DFT results

formula & symmetry & case & theory & remark & result & experiment \\
\hline
K2CdSn & Cmcm & - & DFT (LDA) & - & shear modulus (VRH average) 10.69 GPa; VRH Young's modulus 27.10 GPa; Poisson's ratio from the Hill-averaged bulk and shear moduli 0.268; longitudinal sound velocity v_l (polycrystalline) 2.977 km s⁻¹; transverse sound velocity v_t of the polycrystalline aggregate 1.677 km s⁻¹; θ_D from elastic constants 171.8 K & - \\
C6H20Cl2N2O10 & C2/c & under 1.5 GPa pressure & HSE06+D3(BJ) & - & calculated smallest direct gap 7.853 eV & - \\
Y2SnTe4 & P1 & P1 ordered phase & PET-OMAD-S (machine-learned potential) & - & formation energy per atom -1.06 eV/atom & - \\
BeFeSi & I4mm & - & DFT (r2SCAN) & - & effective mass of electrons 1.38 m_e & - \\
Cr2Se2ClI & Pmm2 & (001) in-plane biaxial strain of +2% & HSE12s & - & net magnetic moment μ 1.00 μ_B/atom & - \\
VSb3N5 & Cm & - & MACE-MPA-0 (machine-learned potential) & without LO-TO splitting & top zone-centre optical mode 889 cm^-1 & - \\
calcium iridate (CaIrO3) & P6322 & under 2 GPa pressure & MACE-MPA-0 (machine-learned potential) & - & volume per atom 13.3 Å^3/atom & CaIrO3 (Cmcm) at ambient pressure: volume = 11.31 Å³/atom (293 K, diffraction) \\
ordered Ga0.5Al0.5Bi & Ama2 & - & DFT-PBEsol & - & formation energy per atom 0.09 eV/atom & - \\
C4H10Br2AuN10 & P-1 & - & PBEsol+D3(BJ) & - & density of states within about 0.4 eV of the Fermi energy 0.104 states/eV per atom & - \\
FeV3P4 & Pm & - & PET-OMat-S (machine-learned potential) & - & compression modulus 160 GPa & - \\
anti-ThCr2Si2-type Dy2BiO2 & - & under 2.5 GPa pressure & PBEsol+SOC & - & net magnetic moment μ 1.93 μ_B/atom & - \\
VReFe4 & F-43m & (001) in-plane biaxial strain of -2% & DFT-PBEsol & - & density 11.53 g/cm³; average nearest-neighbour interatomic distance 2.367 Å; distance from rhenium to the closest atom in its first coordination shell 2.642 Å; maximum distance from Re to its first-shell neighbors 2.784 Å; lattice strain Δd/d_0 of the (001) planes 1.956 % & - \\